Task: estimate the DFT-HSE06 result for Al4Rh3Cu in Pmmm.
Answer: formation energy -1.05 eV per atom

Q: What does MACE-MPA-0 (machine-learned potential) give for ZrTiLiIn in P4mm?
A: The formation energy is 0.06 eV per atom.

Task: estimate the vdW-DF-cx result for GaZr3N in Cmcm (remark: doubtful: it includes the strain energy of another functional's geometry).
Answer: formation energy -1.26 eV per atom

Experimentally, CuTi (P4/nmm) has a formation enthalpy of -0.1153 eV/atom (calorimetry).
Task: estimate the DFT-r2SCAN result for CuTi in Cmmm.
Answer: formation energy -0.06 eV per atom

Task: estimate the DFT-r2SCAN result for ordered CsSnBrCl1.5I0.5 in Amm2.
Answer: formation energy -1.51 eV per atom

Q: What does DFT-PBEsol give for SnAg4Co in C2/m?
A: The formation energy is 0.17 eV per atom.

Task: estimate the DFT-PBEsol result for NbW2VC4 in Cmmm.
Answer: formation energy -0.22 eV per atom

Task: estimate the DFT-r2SCAN result for ZnMgSiO4 in Cmc21.
Answer: formation energy -2.45 eV per atom

Q: What does PET-OMAD-S (machine-learned potential) give for Ga2In2NP2As in Pmm2?
A: The formation energy is -0.15 eV per atom.

Task: estimate the WC result for CuTa in Pmmn (remark: doubtful: it includes the strain energy of another functional's geometry).
Answer: formation energy 0.09 eV per atom

Task: estimate the PET-OMat-S (machine-learned potential) result for ScSnN in P-6m2.
Answer: formation energy -0.81 eV per atom

Q: What does DFT-PBEsol give for Cd4ZnSTe4 in R3m?
A: The formation energy is -0.40 eV per atom.

Task: estimate the DFT (LDA) result for Ru4VSc3 in P4/mmm.
Answer: formation energy -0.52 eV per atom

Q: What does MACE-MPA-0 (machine-learned potential) give for WZr2N3 in Immm?
A: The formation energy is -1.19 eV per atom.

Q: What does AM05 give for MoHfSi in Ima2 (remark: doubtful: it includes the strain energy of another functional's geometry)?
A: The formation energy is -0.61 eV per atom.

Task: estimate the r²SCAN+rVV10 result for WCu2Ni in P4/mmm.
Answer: formation energy 0.48 eV per atom

Task: estimate the DFT-r2SCAN result for LuLa2O3 in P-3m1.
Answer: formation energy -3.07 eV per atom

Task: estimate the DFT-PBEsol result for HgSr2Ge in Fm-3m.
Answer: formation energy -0.61 eV per atom

Q: What does PBEsol+D3(BJ) give for Sr3Ga3Ge2SbO14 in P321 (remark: doubtful: it includes the strain energy of another functional's geometry)?
A: The formation energy is -2.24 eV per atom.

Task: estimate the DFT-PBEsol result for Ca3BrCl5 in Amm2.
Answer: formation energy -2.37 eV per atom

Task: estimate the DFT-r2SCAN result for Bi2Mg2BaO8 in R-3.
Answer: formation energy -1.79 eV per atom

Task: estimate the WC result for ZnRh2Nb in I4/mmm.
Answer: formation energy -0.53 eV per atom

Task: estimate the optB86b-vdW result for ordered In0.5Al0.5As0.75Sb0.25 in R3m (remark: doubtful: it includes the strain energy of another functional's geometry).
Answer: formation energy -0.23 eV per atom

Q: What does DFT-r2SCAN give for BiZnCaBaAs in Cmc21?
A: The formation energy is -1.01 eV per atom.